{"compound": "Al2ZnSeTe3", "space_group": "P1, No. 1", "system": "-2.25% [001] uniaxial strain, lateral dimensions fixed", "method": "r²SCAN", "energy relative to the unstrained cell [meV/atom]": 3.610, "uniaxial stress, positive in tension [GPa]": -1.788}
{"compound": "ZrCuSn", "space_group": "P63mc", "system": "+1% biaxial strain in the (0001) plane", "method": "DFT-LDA", "theoretical band gap [eV]": 0.0}
{"compound": "CuAlS2", "space_group": "P-4m2", "method": "SCAN+rVV10", "volume [Å³/atom]": 18, "measured": "CuAlS2 (I-42d): volume = 18.57 Å³/atom (diffraction)"}
{"compound": "SnAg2Ca", "space_group": "P4/mmm, No. 123", "method": "r²SCAN", "resistivity times mean free path, ρλ (along c) [10⁻¹⁶ Ω m²]": 7.084}
{"compound": "HgPb3Te4", "space_group": "Cmmm, No. 65", "method": "BEEF-vdW", "volume [Å³/atom]": 35}
{"compound": "GaSc4N5", "space_group": "C2/m, No. 12", "method": "PET-OMat-S (machine-learned potential)", "remark": "without LO-TO splitting", "highest zone-center phonon [cm-1]": 603}
{"compound": "15R-zinc monosulfide", "space_group": "R3m, No. 160", "system": "+3% isotropic strain within the (0001) plane", "method": "r²SCAN", "energy relative to the unstrained cell [meV/atom]": 16.73, "mean in-plane stress, positive in tension [GPa]": 4.369}
{"compound": "Hg4CdSe4Te", "space_group": "I-4m2, No. 119", "method": "DFT-LDA", "formation energy [eV/atom]": -0.2}